Cd$_3$Zn$_4$Se$_7$ in R3, No. 146 / HSE06 / computed largest gap near E$_F$ 1.886 eV / computed gap between the highest occupied and lowest unoccupied levels 1.886 eV
Ga$_5$Al$_2$N$_7$ in Imm2, No. 44 / MS0 / computed largest gap near E$_F$ 2.409 eV / computed gap between the highest occupied and lowest unoccupied levels 2.409 eV
Ge$_6$SSe$_3$Te$_2$ in P3m1, No. 156 / SCAN0 / computed largest gap near E$_F$ 1.410 eV / computed gap between the highest occupied and lowest unoccupied levels 1.410 eV
γ-magnesium orthogermanate, substitutional lead on the germanium site, 1 out of 8 / PBEsol / computed largest gap near E$_F$ 2.256 eV / computed gap between the highest occupied and lowest unoccupied levels 2.256 eV; vs experiment: Mg2GeO4 (spinel, Fd-3m): optical gap = 5.1 eV (film, spectroscopic ellipsometry)
BaMo$_2$F$_8$ in Immm, No. 71, neutral copper interstitial, 33-atom supercell / HSE06 (remark: not the ground state) / computed largest gap near E$_F$ 2.750 eV / computed gap between the highest occupied and lowest unoccupied levels 2.750 eV / cell spin magnetic moment 19 μB / maximum spin magnetic moment on a single atom 2.345 μB
In$_4$Al$_3$P$_4$As$_3$ in Cm, No. 8, substitutional sulfur on the arsenic site (site 2 of 3), 1 out of 9 / HSE06 / computed largest gap near E$_F$ 1.488 eV / computed gap between the highest occupied and lowest unoccupied levels 0.000 eV
ordered HfS$_{0.5}$Se$_{1.5}$ in P2/m, No. 10 / HSE06+D3(BJ) / computed largest gap near E$_F$ 0.904 eV / computed gap between the highest occupied and lowest unoccupied levels 0.904 eV; vs experiment: HfS0.5Se1.5 (alloy, P-3m1): band gap = 1.35 eV (300 K, optical absorption edge)
alpha-CaB$_2$H$_8$ in Fddd, No. 70 / MS2 / computed largest gap near E$_F$ 5.518 eV / computed gap between the highest occupied and lowest unoccupied levels 5.518 eV
KAgSe in P4/nmm, No. 129, neutral missing silver atom, 24-atom supercell / HSE06 / computed largest gap near E$_F$ 1.509 eV / computed gap between the highest occupied and lowest unoccupied levels 0.000 eV
stannite CZGeSe in I-42m, No. 121 / HISS (remark: doubtful) / computed largest gap near E$_F$ 1.237 eV; vs experiment: Cu2ZnGeSe4 (I-4): band gap = 1.38 eV (powder, diffuse reflectance)
wurtzite ZnO in P63mc, Te substituting for Zn, 1 in 18 / evGW0@r2SCAN (remark: doubtful) / computed largest gap near E$_F$ 1.512 eV; vs experiment: undoped ZnO (wurtzite, P63mc): band gap = 3.37 eV (bulk)
cubic perovskite thallium manganese trichloride in Pm-3m, No. 221, substitutional iodine on the chlorine site, 1 out of 18 / DD-PBE0 / computed largest gap near E$_F$ 4.710 eV / computed gap between the highest occupied and lowest unoccupied levels 4.710 eV / cell spin magnetic moment 0.000 μB / maximum spin magnetic moment on a single atom 4.564 μB
strontium titanium trioxide in Imma, No. 74, substitutional tantalum on the titanium site, 1 out of 6 / r2SCAN / computed largest gap near E$_F$ 2.620 eV / computed gap between the highest occupied and lowest unoccupied levels 0.000 eV; vs experiment: SrTiO3 (perovskite): band gap = 3.2 eV (n-type anode, band-gap light photon energy)
Sb2AsS2 in C2/m, Al substituting for Sb (3-fold site), 1 in 12 / HSE06+D3(BJ) / computed largest gap near E$_F$ 0.737 eV / computed gap between the highest occupied and lowest unoccupied levels 0.737 eV
YAlO3 in Pnma / HSE06 / computed largest gap near E$_F$ 7.361 eV / computed gap between the highest occupied and lowest unoccupied levels 7.361 eV
Zn7S5Te2 in Cm, neutral S interstitial, 28-atom cell / r2SCAN+D4 / computed largest gap near E$_F$ 1.554 eV / computed gap between the highest occupied and lowest unoccupied levels 1.554 eV
Ba$_2$BiNbO$_6$ in R3, No. 146, neutral native niobium interstitial, 30-atom supercell / HSE06 / computed largest gap near E$_F$ 1.933 eV / computed gap between the highest occupied and lowest unoccupied levels 0.000 eV; vs experiment: Ba2BiNbO6 (double perovskite, R-3): band gap = 2.8 eV (film, 300 K, UV-vis-NIR absorption)
MgBeSe$_2$ in Cm, No. 8 / vdW-DF-cx / computed largest gap near E$_F$ 2.791 eV / computed gap between the highest occupied and lowest unoccupied levels 2.791 eV
Ag$_2$Bi$_2$O$_2$SSe in P4mm, No. 99, substitutional chlorine on the sulfur site, 1 out of 4 / HSE06+D3(BJ) / computed largest gap near E$_F$ 1.068 eV / computed gap between the highest occupied and lowest unoccupied levels 0.000 eV
Cd2OS in Cm, neutral S vacancy (site 1 of 2), 32-atom cell / HSE06 / computed largest gap near E$_F$ 1.623 eV / computed gap between the highest occupied and lowest unoccupied levels 1.623 eV
Cd3S2Se in Pmn21, Ga substituting for Cd (next to 4 S), 1 in 12 / r2SCAN+D4 / computed largest gap near E$_F$ 0.927 eV / computed gap between the highest occupied and lowest unoccupied levels 0.000 eV
KCuSe in P6$_3$/mmc, No. 194, substitutional bromine on the selenium site, 1 out of 8 / r2SCAN+D4 (remark: doubtful) / computed largest gap near E$_F$ 0.331 eV
Cu$_2$HfBr$_6$ in R-3, No. 148 / HSE06+D3(BJ) / computed largest gap near E$_F$ 2.879 eV / computed gap between the highest occupied and lowest unoccupied levels 2.879 eV
Rb$_2$LiCoCl$_6$ in P-3m1, No. 164, neutral oxygen interstitial, 30-atom supercell / B1WC / computed largest gap near E$_F$ 2.844 eV / computed gap between the highest occupied and lowest unoccupied levels 2.844 eV
Y$_3$Sc$_4$InN$_8$ in P-4m2, No. 115, substitutional oxygen on the nitrogen site (site 2 of 4), 1 out of 16 / HSE06 / computed largest gap near E$_F$ 1.261 eV / computed gap between the highest occupied and lowest unoccupied levels 0.000 eV
SbFeO$_2$F$_2$ in C2/c, No. 15, substitutional selenium on the oxygen site, 1 out of 12 / PBE0 / computed largest gap near E$_F$ 2.535 eV / computed gap between the highest occupied and lowest unoccupied levels 2.535 eV / cell spin magnetic moment 0.000 μB / maximum spin magnetic moment on a single atom 4.226 μB
ZnGa$_2$SnN$_4$ in Pmm2, No. 25, substitutional vanadium on the tin site, 1 out of 4 / HSE06 (remark: doubtful) / computed largest gap near E$_F$ 1.328 eV
K6Fe2O5 in Cm, Cl substituting for O (site 2 of 3), 1 in 10 / PBEsol+U / computed largest gap near E$_F$ 1.155 eV / computed gap between the highest occupied and lowest unoccupied levels 1.155 eV
Ca2CdI6 in C2/m / HSE06+D3(BJ) / computed largest gap near E$_F$ 3.463 eV / computed gap between the highest occupied and lowest unoccupied levels 3.463 eV
barium magnesium tetrafluoride in Cmcm, No. 63, substitutional gold on the magnesium site, 1 out of 4 / PBEsol (remark: doubtful) / computed largest gap near E$_F$ 2.518 eV; vs experiment: undoped BaMgF4 (Cmc21): optical gap = 9.5 eV (absorption onset from transmission and excitation spectra)
ordered PbHf$_{0.5}$Ti$_{0.5}$O$_3$ in Cm, No. 8, neutral native lead interstitial, 30-atom supercell / PBEsol (remark: doubtful: the cell, or its vacuum, may be too small for this result) / computed largest gap near E$_F$ 0.899 eV / computed gap between the highest occupied and lowest unoccupied levels 0.000 eV
HfTi$_2$SiO$_8$ in Cmm2, No. 35, neutral missing oxygen atom (next to 1 Hf and 2 Ti), 48-atom supercell / HSE06 / computed largest gap near E$_F$ 1.788 eV / computed gap between the highest occupied and lowest unoccupied levels 1.601 eV / cell spin magnetic moment 2 μB / maximum spin magnetic moment on a single atom 0.695 μB